Experiment gives AlGaO3 (alloy, R-3c) a band gap of 6.45 eV (film, XPS energy-loss onset). HSE06@PBE gives AlGaO3 [P21, no. 4] (uniaxial [100] strain of +1.5%, laterally clamped) a calculated direct band gap of 5.095 eV.